rev-vdW-DF2 predicts that Bi2Sb4Se9 (P-1) has a formation energy of -0.31 eV per atom.
MACE-MPA-0 (machine-learned potential) predicts that B2 ErZn (Pm-3m) has a volume of 22.0 Å³ per atom.
HISS gives the (10-10) surface of Hf3Au2CuAl3 (P-62m) (5.8 Å film) (remark: doubtful: it includes the strain energy of another functional's geometry) a surface energy of 2.23 J/m².
DFT-PBEsol gives substitutional Bi on the P site (Bi_P) in zinc-blende boron phosphide (F4̄3m) (1 out of 27) a substitution energy of 3.97 eV.
DFT (r2SCAN) gives Sr₅InGe₂ (Fmmm) a lattice constant a of 11.76 Å, a lattice constant b of 11.76 Å and a lattice constant c of 16.32 Å.
vdW-DF-cx predicts that Cd₂SnGeAs₄ (C2) (remark: doubtful: it includes the strain energy of another functional's geometry) has an energy of mixing from CdSnAs2 and CdGeAs2 in the I-42d structure of 2.488 meV/atom.
hybrid DFT (HSE06) gives AlBN₂(112̄0) surface (R3m) (film thickness 8.5 Å) an electron affinity of 2.01 eV.
DFT (r2SCAN) gives BaPdGa(110) surface (P2₁3) (film thickness 9.6 Å) a density of states within about 0.2 eV of the Fermi level of 0.634 states/eV per atom.
HISS predicts that Co₃CuAu₅In₆ (Cm) (dopants on mutually distant sites) has a density of states within about 0.4 eV of the Fermi level of 0.213 states/eV per atom, a spin polarisation near the Fermi level of -14.16 % and a largest spin moment on one atom of 1.992 μB.
DFT-PBEsol predicts that B1 indium arsenide(110) surface (film thickness 12.0 Å) has a surface energy of 0.64 J/m². Measurements on InAs (F-43m) find a surface energy of 0.43 J/m² (single crystal, (110) face, indentation).
DFT (LDA) predicts that In substituting for Mg in MgPt2Al (I4/mmm) (1 in 8) has a density of states within about 0.4 eV of the Fermi level of 0.336 states/eV per atom.
MACE-MPA-0 (machine-learned potential) predicts that Br substituting for O in HfGeO4 (I41/a) (1 in 16) has a substitution energy of 5.54 eV.
vdW-DF-C09 gives the (001) surface plane of MnCO₃ (manganese carbonate) (P2/c) (film thickness 11.6 Å) (remark: not the ground state) an electron affinity of 3.42 eV.
hybrid DFT (HSE06) predicts that a neutral vacant Al site (Va_Al) (next to 1 N) in GaAl₂N₂As (P1) (24-atom simulation cell, with respect to the elemental phases) (remark: doubtful: it includes the strain energy of another functional's geometry) has a formation energy of 2.43 eV.
HSE12s gives the (110) surface of MgSc3Fe2 (P4/mmm) (11.0 Å film) a net magnetic moment of 0.74 μB per atom.
DFT (r2SCAN) gives Pt₃Al (Pm3̄m) a density of states within about 0.4 eV of the Fermi level of 0.572 states/eV per atom, a shear modulus (Hill average) of 101.5 GPa, a Young's modulus (Hill average) of 268.2 GPa, an elastic constant C11 of 352.6 GPa, an elastic constant C12 of 197.6 GPa and an elastic constant C44 of 121.7 GPa.
r²SCAN+rVV10 gives Fe₅Pd (P2/m) a density of states within about 0.4 eV of the Fermi level of 0.603 states/eV per atom, a spin polarisation near the Fermi level of -59.00 % and a largest spin moment on one atom of 3.134 μB.
hybrid DFT (HSE06) gives a neutral Ta vacancy (site 2 of 3) in TiTa3Mo4 (P4/mmm) (32-atom cell, from the pure elements) (remark: doubtful: it includes the strain energy of another functional's geometry) a formation energy of 4.58 eV.
DFT-PBEsol predicts that Ru₄Ta₃NbC₆ (P1) has a density of states within about 0.4 eV of the Fermi level of 0.393 states/eV per atom and an energy of mixing from Ru2Ta2C3 and Ru2Nb2C3 in the C2/m structure of -0.615 meV/atom.
DFT-PBEsol predicts that Cs₂ZrO₃ (cesium zirconate) (Cmcm) has a lattice constant a of 11.22 Å, a lattice constant b of 7.617 Å and a lattice constant c of 5.910 Å.
DFT (LDA) gives K₂CaBr₄(100) surface (C2/m) (film thickness 6.1 Å) a surface energy of 0.22 J/m².
PET-OMat-S (machine-learned potential) predicts that Pu₂ZnGa₃ (R3̄m) has a formation energy of -0.43 eV per atom.
vdW-DF-cx predicts that Pd₅Te(010) surface (C2/m) (film thickness 7.9 Å) has a work function of 4.43 eV.
DFT (r2SCAN) gives ordered Cd₀.₁₂₅Zn₀.₈₇₅S (Pm) a computed widest gap near the Fermi level of 2.467 eV and a computed gap between filled and empty levels of 2.467 eV.
hybrid DFT (HSE06) gives substitutional Hf on the Zr site (Hf_Zr) (site 1 of 3) in Zr₅Ga₂C₃ (C2/m) (1 out of 15) a density of states within about 0.4 eV of the Fermi level of 0.243 states/eV per atom.
DFT (r2SCAN) predicts that neutral antisite Co on the Se sublattice (Co_Se) in Co₃C₂Se₂O₁₀ (C2/m) (34-atom simulation cell, with respect to the elemental phases) has a formation energy of 1.04 eV.
DFT-PBEsol gives Ca₂MgRh₂(100) surface (P4/mbm) (film thickness 10.4 Å) a surface energy of 1.19 J/m².
DFT (r2SCAN) predicts that Nb₆NiCu(100) surface (I4/mmm) (film thickness 9.3 Å) has a density of states within about 0.2 eV of the Fermi level of 0.979 states/eV per atom.
optB88-vdW predicts that FeSi-type RuSi (P213) has a computed band gap of 0.21 eV. Experimentally, RuSi (P213) has a band gap of 0.26 eV (electrical transport).
hybrid DFT (HSE06) gives La2WO6 (Pmn21) a lattice constant a of 16.55 Å, a lattice constant b of 8.867 Å, a lattice constant c of 5.517 Å, a density of 6.863 g/cm³, a mean distance to the nearest neighbour of 2.018 Å and a shortest distance between two atoms of 1.761 Å. In the lab, La2WO6 (Pmn21) shows a = 16.555, b = 8.886, c = 5.521 Å (298 K, diffraction, on the paper's own axes).
r²SCAN+D4 predicts that a two-dimensional structure of Bi₂S₂Se (R3̄m) (number of layers: 1) has a computed smallest direct gap of 1.866 eV.
DFT (r2SCAN) gives trigonal Na₃InCl₆(0001) surface (film thickness 6.2 Å) an electron affinity of 2.47 eV.